[r2SCAN+SOC] Hf5In4Al [No. 123]: heat of formation = -0.29 eV atom⁻¹
[PET-OMAD-S (machine-learned potential)] SrY2Se4 [No. 10]: mean atomic volume = 29.2 Å3/atom
[HSE06] cubic perovskite KNbO3, uniaxial [001] strain of +3%, laterally clamped: onset of the high-absorption region (α ≥ 10/μm) = 3.602 eV, reflectivity at 589 nm = 15.42 %, 589 nm refractive index = 2.293, extinction coefficient κ (λ = 589 nm) = 0.000, 193 nm refractive index = 2.063 [experiment: unstrained KNbO3 (Amm2): refractive index = 2.23]
[PET-MAD-S 1.6 (machine-learned potential)] HfWZr2C4 [No. 166]: G_VRH = 158.3 GPa, Young's modulus (Voigt–Reuss–Hill average) = 387.4 GPa, elastic stiffness c11 = 440.9 GPa, elastic stiffness c12 = 129.5 GPa, elastic stiffness c13 = 138.1 GPa, elastic stiffness c33 = 410.6 GPa
[PBEsol] CaGa2SSe3 [No. 1]: heat of formation = -0.98 eV atom⁻¹
[rVV10] W3ZrS6Te2 [No. 44], uniaxial strain ∥ [001]: +1%: density of states N(E) averaged over approximately E_F ± 0.4 eV = 0.435 states/eV per atom, ΔE vs. the undeformed cell = 0.943 meV/atom, uniaxial stress σ (positive in tension) = 1.424 GPa
[HSE06] Hf3ZrNi4Ga2Sb2 [C2], -1.2% uniaxial strain along [001]: a-axis length = 8.383 Å, cell length b = 11.93 Å, unit-cell edge length c = 5.883 Å, crystal density = 9.859 g/cm^3, mean nearest-neighbour distance = 2.539 Å, distance from antimony to the closest atom in its first coordination shell = 2.557 Å
[HSE06] B2Al2P3Sb [No. 8]: transverse sound velocity v_t of the polycrystalline aggregate = 4.599 km/s, Debye temperature Θ_D from the average sound velocity = 584.2 K
[BLYP] OsP4 [No. 20]: electron effective mass m* = 0.35 m0
[r²SCAN] In4Ga2N3As3 [No. 156]: mean atomic volume = 19.9 Å3/atom
[CHGNet 0.3.0+D3(BJ) (machine-learned potential)] SeO2 [No. 26], (010) biaxial strain, ε = -2% (remark: doubtful: it relaxed to a cell whose proportions differ from the given one's by over 8%): mean atomic volume = 13.2 Å3/atom [experiment: unstrained SeO2 (P42/mbc): volume = 14.65 Å³/atom (173 K, diffraction)]
[LDA] V2GaB [No. 194]: mean atomic volume = 11.9 Å3/atom